| Compound | measured | Method | VRH Poisson's ratio | Theoretical Vickers hardness (Hv, empirical model) [GPa] | Longitudinal sound velocity vl (polycrystalline) [km s⁻¹] | Transverse elastic wave velocity in the polycrystal [km s⁻¹] | Elastic Debye temperature θD [K] |
|---|---|---|---|---|---|---|---|
| AlSb (aluminum antimonide) | Poisson's ratio 0.33 (zincblende), Knoop hardness 4 GPa, longitudinal speed of sound 4.85 km/s (298 K), transverse speed of sound 2.84 km/s, Debye temperature 292 K | PBE | 0.255 | 4.368 | 4.628 | 2.655 | 282.3 |
| GaP (gallium phosphide) | Poisson's ratio 0.244 (isotropic average of measured elastic constants), Knoop hardness 9.5 GPa, longitudinal speed of sound 6.32 km/s (298 K), transverse speed of sound 3.75 km/s, Debye temperature 445 K (cubic, 300 K) | PBEsol | 0.240 | 8.036 | 6.113 | 3.576 | 434.3 |
| alpha-tin | Debye temperature 210 K (gray, calorimetric, low-temperature limit); Sn (I41/amd): Poisson's ratio 0.34 (298 K), longitudinal speed of sound 3380 m/s, or 3.38 km/s (293 K), transverse speed of sound 1594 m/s (293 K); Sn (phase not stated): microindentation hardness 7.1 kgf/mm² (projected-area hardness from both Knoop diagonals, 0.98 N load, high-purity metal, Knoop indenter) | PBEsol | 0.284 | 3.187 | 3.521 | 1.934 | 196.3 |